Simulation summary

| Crystal | Symmetry | System | Method | Remark | Result | experiment |
|---|---|---|---|---|---|---|
| SnZrSe4 | I-4 | - | PET-OMAD-S (machine-learned potential) | - | formation energy -0.58 eV/atom | - |
| fluorite-type SiO2 | Fm-3m | - | PBE0 | - | calculated Eg (direct) 4.331 eV | SiO2 (P42/mnm): optical gap = 8.75 eV (single crystal, 290 K, optical absorption threshold) |
| ordered ZnS0.5Se0.5 | P-4m2 | (001) in-plane biaxial strain of +4.5%, no out-of-plane cell relaxation | LDA | - | calculated band-gap energy 1.06 eV | - |
| CdTe | - | under biaxial strain of +1% in the (001) plane | PBE+SOC | - | harmonic average of the effective mass of holes over crystal directions 0.100 m0 | unstrained CdTe (zincblende, F-43m): hole mass = 0.63 m_e (300 K) |
| CaZn2Sb2 | P-3m1 | under biaxial strain of +2% in the (0001) plane | r²SCAN | - | unit-cell edge length a 4.530 angstrom; c lattice constant 7.360 angstrom; density ρ 5.261 g cm⁻³; average distance from each atom to its closest neighbor 2.828 angstrom; shortest Zn nearest-neighbour distance 2.726 angstrom; largest Zn–ligand distance in the first coordination shell 2.775 angstrom | unstrained CaZn2Sb2 (P-3m1): a = 4.441 Å |
| NiAl | P-6m2 | - | PBEsol | without LO-TO splitting | maximum zone-center phonon frequency (no LO-TO splitting) 370 1/cm | - |
| GaAl2P2As | P3m1 | under biaxial strain of +3% in the (0001) plane | PBE0 | - | calculated Eg (direct) 2.478 eV | - |
| ordered Sc0.5In0.5N | R3m | - | PBEsol | - | C13 90.28 GPa; C33 228.2 GPa; C44 35.11 GPa; Poisson's ratio (Hill) 0.354; polycrystalline longitudinal sound velocity 6.211 km/s; vt (polycrystal) 2.954 km/s | - |
| In3P2As | P3m1 | - | PBE | - | volume per atom 27.4 Å3/atom | - |
| NiAs-type IrSn | P63/mmc | -1.6% biaxial strain in the (0001) plane | PET-OMat-S (machine-learned potential) | - | volume per atom 19.5 Å3/atom | unstrained IrSn (P63/mmc): volume = 19.05 Å³/atom (diffraction) |
| CaMg2As2 | P-3m1 | - | PET-MAD-S 1.6 (machine-learned potential) | - | volume per atom 23.3 Å3/atom | volume = 23.26 Å³/atom (diffraction) |
| Cu | - | under biaxial strain of +2.25% in the (001) plane | MEAM (force field) | - | strain energy 4.128 meV atom⁻¹; mean biaxial stress (tension positive) 2.391 GPa | - |
| PbTiO3 | P4mm | under biaxial strain of +2.25% in the (001) plane | GW (G₀W₀@PBEsol) | - | calculated band-gap energy 3.37 eV | - |
| hcp Hf | - | under biaxial strain of -1% in the (0001) plane | PBEsol | - | calculated band-gap energy 0.00 eV | unstrained Hf (hcp, P63/mmc): band gap = 0 eV (a metal, no gap) |
| GeSiC2 | P-6m2 | -3% uniaxial strain along [1-100] | r²SCAN+D3(BJ) | - | strain energy 19.57 meV atom⁻¹; axial stress under uniaxial loading (tensile positive) -13.42 GPa | - |
| cubic KTaO3 | - | - | PBEsol | - | GH 128.8 GPa; isotropic Young's modulus in the Voigt–Reuss–Hill (VRH) scheme 319.1 GPa; highest Γ-point phonon frequency of the simulation cell 919.2 1/cm; Poisson's ratio (Hill) 0.239; polycrystalline longitudinal sound velocity 7.321 km/s; vt (polycrystal) 4.287 km/s | shear modulus = 124 GPa, Young's modulus = 316 GPa, Poisson's ratio = 0.27 |
| rock-salt ScSb | Fm-3m | - | MACE-MPA-0 (machine-learned potential) | - | volume per atom 25.6 Å3/atom | volume = 25.14 Å³/atom (diffraction) |
| LaIn2 | P63/mmc | - | r²SCAN | doubtful | formation energy -0.66 eV/atom | - |
| ordered Mg0.25Zn0.75 | P63/mmc | - | MACE-MPA-0 (machine-learned potential) | - | volume per atom 16.1 Å3/atom | - |
| Lu | P63/mmc | at 2 GPa | r²SCAN | - | mean density of states in a window of roughly ±0.2 eV centred on EF 1.570 states/eV per atom; Drude plasma energy ħω_p averaged over directions 4.326 eV; unscreened plasma energy in the basal plane 3.615 eV; c-axis unscreened plasma energy 5.478 eV; direction-averaged ρλ 9.726 10⁻¹⁶ Ω m²; ρλ figure of merit for basal-plane transport 14.51 10⁻¹⁶ Ω m² | - |
| YCu2In | Fm-3m | at the lattice parameters of YAg2In | PBEsol | - | min. optical phonon freq. at Γ (imag. as negative) 73.27 1/cm | - |
| cubic BaF2 | - | external pressure of 4 GPa | r²SCAN | - | volume per atom 18.8 Å3/atom | BaF2 (Fm-3m) at ambient pressure: volume = 19.86 Å³/atom (diffraction) |
| Mo2IrCu | Pmm2 | - | r²SCAN | - | mean density of states in a window of roughly ±0.2 eV centred on EF 0.662 states/eV per atom; ⟨vF⟩ 4.122 10⁵ m/s; Drude plasma energy ħω_p averaged over directions 5.266 eV; direction-averaged ρλ 8.978 10⁻¹⁶ Ω m² | - |
| Hg2SSe | P3m1 | - | PBEsol | - | formation energy -0.18 eV/atom | - |